AuGa2 (Fm-3m) by DFT (r2SCAN) => elastic Debye temperature 173.2 K; vs experiment: Debye temperature = 192 K (calorimetric, specific heat at 1.4-4.2 K)
Pt2Si (I4/mmm), +0.5% biaxial strain in the (001) plane by DFT-PBE => calculated band gap 0.00 eV
BSb (F-43m) by HSE06@PBE => calculated smallest direct gap 3.566 eV
Mo3 Ta1 (P4/mmm), same cell size and shape as WMo₃ by DFT-PBEsol => mean distance to the nearest neighbour 2.707 Å, mean distance from the Ta site to its 8 nearest neighbours 2.736 Å
C1 Ge2 Si1 (P-4m2), ε_[001] = -3%, uniaxial by DFT (r2SCAN) => lattice constant a 3.600 Å, lattice constant c 4.992 Å, density 4.756 g/cm³, mean distance to the nearest neighbour 2.142 Å, shortest distance from Si to its first shell of neighbours 2.305 Å, longest distance from Si to its first shell of neighbours 2.305 Å
Hf2CO (P-3m1), on the lattice of Hf2CN by DFT-PBEsol => mean distance to the nearest neighbour 2.257 Å, mean distance from the O site to its 6 nearest neighbours 2.338 Å
Al2 As2 In1 P1 (I-4m2), +1.5% biaxial strain parallel to (001), zero out-of-plane strain by B3LYP => calculated band gap 2.31 eV
As2 Ca1 Mg2 (P-3m1), P = 3 GPa by PET-OMat-S (machine-learned potential) => mean lattice thermal conductivity at 300 K 7.013 W/(m K), lattice thermal conductivity across the c axis at 300 K 7.204 W/(m K), lattice thermal conductivity along the c axis at 300 K 6.633 W/(m K), mean lattice thermal conductivity at 300 K with a single isotope of each element 7.096 W/(m K)
ordered Zr₀.₅Ti₀.₅Ge (R-3m) by DFT (r2SCAN) => density of states within about 0.2 eV of the Fermi level 0.224 states/eV per atom, mean Fermi velocity 4.331 10⁵ m/s
CoPtIrAl3 (P4mm) by PET-OMat-S (machine-learned potential) => shear modulus (Hill average) 57.86 GPa, Young's modulus (Hill average) 157.6 GPa, elastic constant C11 264.2 GPa, elastic constant C12 130.3 GPa, elastic constant C13 181.2 GPa, elastic constant C33 199.7 GPa
Pt2 Sn1 Y1 (Fm-3m) by DFT (LDA) => lowest optical phonon at the zone centre (negative if imaginary) 41.25 cm⁻¹
C1 Li2 N2 (I4/mmm), ε_[001] = -1%, uniaxial by HSE06@PBE => calculated band gap 4.82 eV
beta-Mg₂Si by DFT-PBEsol => shear modulus (Hill average) 46.69 GPa, Young's modulus (Hill average) 109.7 GPa, elastic constant C11 119.2 GPa, elastic constant C12 24.65 GPa, elastic constant C44 46.32 GPa, Poisson's ratio (Hill average) 0.174; vs experiment: shear modulus = 47.6 GPa (Voigt average from measured stiffnesses), Young's modulus = 120 GPa (antifluorite), C11 = 121 GPa (300 K), C12 = 22 GPa (300 K), C44 = 46.4 GPa (sound velocities), Poisson's ratio = 0.18
ThCr2Si2-type ScCo₂Si₂ by DFT-PBEsol => density of states within about 0.2 eV of the Fermi level 0.512 states/eV per atom, shear modulus (Hill average) 96.50 GPa, Young's modulus (Hill average) 243.7 GPa, elastic constant C11 269.9 GPa, elastic constant C12 124.9 GPa, elastic constant C13 112.9 GPa
ordered Hf₀.₅Ti₀.₅N (P-6m2) by DFT (r2SCAN) => lowest optical phonon at the zone centre (negative if imaginary) 189.7 cm⁻¹, resistivity from phonons at 300 K (in the basal plane) 36.20 μΩ cm, resistivity from phonons at 300 K (along c) 14.65 μΩ cm, electron-phonon coupling constant λ 0.420, electrons' mean free path at 300 K 7.173 nm
AlB2-type ZrB₂, ε_[11-20] = +0.8%, uniaxial by DFT (r2SCAN) => volume 10.3 Å³/atom; vs experiment: unstrained ZrB2 (P6/mmm): volume = 10.18 Å³/atom (diffraction)
InGaN2 (P-4m2), +1.2% uniaxial strain along [001] by SevenNet-0 (machine-learned potential) => volume 13.9 Å³/atom
delafossite AgInO2 (R-3m) by DFT-PBE => volume 15.3 Å³/atom; vs experiment: volume = 14.63 Å³/atom (diffraction)
C40 NbSi₂ by DFT (LDA) => density of states within about 0.2 eV of the Fermi level 0.386 states/eV per atom
D022 NbAl₃ by DFT-PBE => volume 16.0 Å³/atom
Zr2CN (P4/nmm), 2 + 2 superlattice by DFT-PBEsol => phonon-limited resistivity at 300 K 13.5 μΩ cm
H1 I1 Li2 (P4/mmm) by DFT-PBEsol => bulk modulus 23 GPa
Nb1 W3 (Pm-3m), same cell size and shape as NbIr₃ by DFT-PBEsol => density of states within about 0.2 eV of the Fermi level 1.234 states/eV per atom, mean Fermi velocity 4.187 10⁵ m/s, elastic constant C12 595.8 GPa, elastic constant C44 -212.8 GPa, Drude plasma energy (mean over directions) 8.431 eV, resistivity times mean free path, ρλ (mean over directions) 4.029 10⁻¹⁶ Ω m²
zinc-blende TaN by DFT (r2SCAN) => calculated band gap 0.00 eV; vs experiment: TaN (ε, hexagonal, P-62m): band gap = 0 eV (a metal, no gap)